formula  symmetry  functional  cohesion energy [eV atom⁻¹]  experiment
B2NSb  I-42d  AFQMC  4.571  -
Ba2SrBi2  P-3m1  AFQMC  3.115  -
CsH2N  Cm  AFQMC  2.964  -
zinc blende BeS  F-43m  AFQMC  4.571  cohesive energy 824 kJ/mol (heats of formation)
GaH5K2  P4/mmm  AFQMC  2.204  -
AsKNa2  Immm  AFQMC  1.991  -
BaO2  C2/m  AFQMC  4.572  -
GeSi2  C2/m  AFQMC  4.519  -
CsH2Rb  R3m  AFQMC  1.796  -
CaMgTe2  P4/mmm  AFQMC  3.432  -
B4PN3  Imm2  AFQMC  5.988  -
BN  F-43m  AFQMC  6.780  cohesive energy 6.76 eV per atom (with the zero-point energy taken out)
AlB2N3  P3m1  AFQMC  6.098  -
B2GeMgN4  I-42m  AFQMC  5.206  -
GeO  P4/nmm  AFQMC  4.341  -
Sr2AuBi  Fm-3m  AFQMC  3.260  -